Computed values

PBEsol run on CaI₂ (calcium iodide) (Pnnm) finished: volume = 39.9 Å³ per atom
PET-OMat-S (machine-learned potential) run on NbTi3Si4 (Pmmm) finished: volume = 15.1 Å³ per atom
PET-OMat-S (machine-learned potential) run on AlBN₂ (P4̄m2) finished: volume = 8.2 Å³ per atom
PET-OMat-S (machine-learned potential) run on SnGeTe₂ (Cm) finished: volume = 30.8 Å³ per atom
PET-OMat-S (machine-learned potential) run on B20 chromium monosilicide finished: volume = 12.1 Å³ per atom; vs measured: volume 12.33 Å³/atom (diffraction)
BLYP run on VN (P63mc) finished: volume = 11.2 Å³ per atom; vs measured: VN (Fm-3m): volume 8.82 Å³/atom (293 K, diffraction)
PBEsol run on In₄AlP₂As₃ (C2) finished: volume = 25.8 Å³ per atom
r2SCAN run on La₂Pd₄As₃P (Amm2) finished: volume = 19.1 Å³ per atom
PET-OMAD-S (machine-learned potential) run on Si₇C (P4̄3m) finished: volume = 17.2 Å³ per atom
PET-MAD-S 1.6 (machine-learned potential) run on intermetallic CaHfIrZn (F4̄3m) finished: volume = 18.8 Å³ per atom
PBE+D3(BJ) run on La2C2IBr (Cm) finished: volume = 26.3 Å³ per atom
PBEsol run on LuScSi₂O₇ (C2) finished: volume = 11.9 Å³ per atom